According to optB88-vdW, monoclinic AuRhS2 [P2/c] has a Voigt–Reuss–Hill shear modulus of 32.52 GPa, a Young's modulus (Voigt–Reuss–Hill average) of 88.56 GPa, a ν_VRH of 0.361, an isotropic aggregate VP of 4.353 km/s and a transverse sound velocity vt of the polycrystalline aggregate of 2.027 km/s.
According to MS2, tetragonal Ir5CoNi2 [I4/mmm] has a net spin moment of 0.59 Bohr magnetons per atom.
According to DFT (PBEsol), cubic Cs2KInF6 [Fm-3m] (in the unit cell of Cs2KNiF6) has a theoretical lowest direct bandgap of 6.372 eV.
According to DFT (PBEsol), trigonal Li2Ta2SeS3 [P3m1] has a stiffness matrix element C13 of 41.63 GPa, a stiffness matrix element C33 of 130.6 GPa, a stiffness matrix element C44 of 51.46 GPa, a ν_VRH of 0.214, an isotropic aggregate VP of 4.850 km/s and a transverse sound velocity vt of the polycrystalline aggregate of 2.926 km/s.
According to DFT (PBEsol), orthorhombic BeMn4Se3Te2 [Imm2] (remark: not the ground state) has a formation energy of -0.13 eV atom⁻¹.
According to DFT (PBEsol), orthorhombic Zr2TaVGe2 [Immm] has a theoretical E_gap of 0.00 eV.
According to DFT (PBEsol), triclinic FrCs3H4O4 [P1] (P1 atomic arrangement with 40% mixed pairs) has an average volume per atom of 17.8 Å^3/atom.
At the r2SCAN+D3(BJ)-ATM+SOC level, tetragonal Sc2ZnAl [P4/mmm] shows a formation energy of -0.48 eV atom⁻¹.
At the DFT (r2SCAN) level, post-aragonite CaCO3 [Pmmn] (pressurized to 4 GPa) shows an a-axis length of 4.921 angstrom, a b-axis lattice constant of 4.781 angstrom, a lattice constant c of 4.269 angstrom, a theoretical density of 3.309 g/cm³, an average nearest-neighbor distance of 1.513 angstrom and a shortest C–X distance (X in the first shell) of 1.280 angstrom. Experimentally, CaCO3 (calcite, R-3c) at ambient pressure has a density of 2.711 g/cm³ (specific gravity).
At the DFT (r2SCAN) level, Tl2RuCl2Br4 [C2/m] (-0.75% biaxial strain in the (010) plane) shows a net spin moment of 0.22 Bohr magnetons per atom.
According to HISS, orthorhombic C13H16Ru [P2_12_12_1] (pressurized to 8 GPa) has a theoretical lowest direct bandgap of 4.566 eV.
According to hybrid DFT (HSE06), cubic Ta6IrRh [Pm-3] has a density of states within about 0.2 eV of the Fermi energy of 0.281 states/eV per atom, a Voigt–Reuss–Hill shear modulus of 134.9 GPa, a Young's modulus (Voigt–Reuss–Hill average) of 343.8 GPa, a stiffness matrix element C11 of 515.5 GPa, a stiffness matrix element C12 of 122.5 GPa and a stiffness matrix element C44 of 104.5 GPa.
According to PET-OMat-S (machine-learned potential), tetragonal TiCo5Ni4 [P4/mmm] has a formation energy of 0.01 eV atom⁻¹.
At the HISS level, monoclinic Ni2GaSnAl [P2_1/m] shows a theoretical E_gap of 0.00 eV.
At the r2SCAN+SOC level, BiCN2F [Cmcm] shows an electron effective mass m* of 0.73 m0.
At the hybrid DFT (HSE06) level, trigonal Zn4Sn2SeTe5 [P3m1] shows a theoretical E_gap of 0.00 eV.
According to vdW-DF-cx, C8O4Te2 [Pnnm] (+3% biaxial strain in the (001) plane, other dimensions held) has a theoretical lowest direct bandgap of 0.978 eV.
According to DFT (PBEsol), vacancy-ordered double perovskite Cs2SnCl6 has a theoretical lowest direct bandgap of 2.599 eV. Measurements on it find an optical gap of 3.97 eV (cubic vacancy-ordered double perovskite, powder, UV-visible reflectance/absorption).
According to DFT (r2SCAN), trigonal TaTi2O6 [P-31m] (P-31m atomic arrangement with 67% mixed pairs) has a net spin moment of 0.11 Bohr magnetons per atom.
At the DFT (r2SCAN) level, tetragonal BaNiGe3 [I4mm] shows a formation energy of -0.45 eV atom⁻¹.
According to DFT (r2SCAN), rhombohedral RuCo3Ag [R3m] (pressurized to 2 GPa) has a change in cell volume of -1.095 %.
At the DFT (r2SCAN) level, tetragonal SrZrO3 [I4/mcm] (at 6 GPa) shows an average volume per atom of 13.5 Å^3/atom. Experimentally, SrZrO3 (Pnma) at ambient pressure has a volume of 13.79 Å³/atom (diffraction).
At the DFT (LDA) level, rhombohedral Nb2CSe2 [R-3m] (C2/m starting geometry) (remark: doubtful: it includes the strain energy of another functional's geometry) shows an energy difference ΔE with respect to the P-3m1 phase of 4.67 meV/atom.
At the PET-MAD-S 1.6 (machine-learned potential) level, rhombohedral In5N2As2Sb [R3m] (remark: without LO-TO splitting) shows a highest-frequency Γ mode without LO–TO splitting of 536 cm⁻¹.
At the MGGAC level, triclinic Y3CuSe6 [P-1] (under uniaxial strain of +1% in the [001] direction) (remark: doubtful: so small a gap may close between the k-points) shows a theoretical E_gap of 0.08 eV.
According to r2SCAN+rVV10, monoclinic Ge2TeSe6 [C2/m] has a formation energy of -0.10 eV atom⁻¹.
At the DFT (r2SCAN) level, tetragonal Au2InO4 [I4_1/a] (in the unit cell of Cu2InO4) (remark: doubtful: the average over energy may be far from the value at the Fermi level itself, and can even change the other way) shows a density of states within about 0.4 eV of the Fermi energy of 0.408 states/eV per atom.
According to DFT (r2SCAN), rhombohedral In2PbMgCl6 [R-3] has a theoretical density of 3.889 g/cm³, an average nearest-neighbor distance of 2.674 angstrom, an a-axis length of 7.612 angstrom, a lattice constant c of 17.20 angstrom and a mean bond length between the Mg site and its 6 nearest neighbours of 2.501 angstrom.
At the SCAN+rVV10 level, trigonal Mg2CdZnS4 [P3m1] (P3m1 atomic arrangement with 10% mixed pairs) (remark: doubtful: it includes the strain energy of another functional's geometry) shows a configurational energy relative to the ordered P3m1 structure containing 20% unlike pairs of -0.002 meV/atom.
At the DFT (r2SCAN) level, cubic TiRhCuSn [F-43m] (remark: doubtful: the gap is so narrow that the bands may be crossed or inverted) shows a theoretical E_gap of 0.03 eV.
At the DFT (r2SCAN) level, orthorhombic Cu2MnGeSe4 [Pmn2_1] shows a net spin moment of 0.62 Bohr magnetons per atom.
At the hybrid DFT (HSE06) level, tetragonal YZnSbO [P4/nmm] shows a theoretical E_gap of 0.77 eV.